Computed values

Formula  Space group  measured  Functional  Remark  Cell volume per atom [Å³/atom]
rhombohedral KN3  R-3m  KN3 (I4/mcm): volume = 16.62 Å³/atom (diffraction)  PET-OMat-S (machine-learned potential)  -  21.3
orthorhombic LaNi3Zn2  Cmcm  -  DFT-PBEsol  -  15.6
tetragonal CaPb2SnTe4  P4/mmm  -  DFT (r2SCAN)  -  33.9
rhombohedral La6SeSO6  R3  -  SevenNet-0 (machine-learned potential)  -  22.0
rhombohedral NaLi2WO3F3  R3  -  PET-MAD-S 1.6 (machine-learned potential)  -  11.2
orthorhombic CeAl  Cmcm  -  DFT-PBEsol  -  22.3
monoclinic FePt3Ni3  Cm  -  DFT (r2SCAN)  -  13.2
monoclinic TlAsP2Se6  P2_1  -  DFT-PBEsol  -  25.7
orthorhombic SrI2  Pbca  volume = 41.18 Å³/atom (diffraction)  hybrid DFT (HSE06)  -  43.0
Sn3SeTe2  P-3m1  -  MACE-MPA-0 (machine-learned potential)  -  30.9
tetragonal Ni3Ga2Al  P4/mmm  -  DFT-PBEsol  -  11.8
cubic UPtAu4  F-43m  -  SevenNet-0 (machine-learned potential)  -  19.8
trigonal ZnBi2O6  P-31m  -  hybrid DFT (HSE06)  -  12.8
tetragonal BaMg2AgZn  I4mm  -  DFT-PBEsol  -  25.3
orthorhombic K2Rb3AuO2Te  Pmm2  -  MACE-MPA-0 (machine-learned potential)  -  32.9
Pt5PdCo6  Immm  -  DFT (r2SCAN)  doubtful: the cells may be in different spin or electronic states, so their differences needn't come from the stated change  13.3
rhombohedral NaSmSe2  R-3m  -  DFT-PBEsol  -  26.0
Ba2SO  P-4m2  -  AM05  -  32.9
trigonal GaGeTe3  P-31m  -  rVV10  -  31.0
monoclinic ordered ScZr0.5Ti1.5NbC4  C2/m  -  hybrid DFT (HSE06)  -  11.1
rhombohedral ordered Ba0.25Ca0.75Rh2In  R-3m  -  SevenNet-l3i5 (machine-learned potential)  -  22.8
V3Cr5C4O4  Cm  -  DFT (r2SCAN)  doubtful: the cells may be in different spin or electronic states, so their differences needn't come from the stated change  9.4
tetragonal Ti2Rh3  I4/mmm  -  DFT (r2SCAN)  -  14.7
monoclinic ordered Si0.75Ge0.25S  Cm  -  rVV10  -  23.0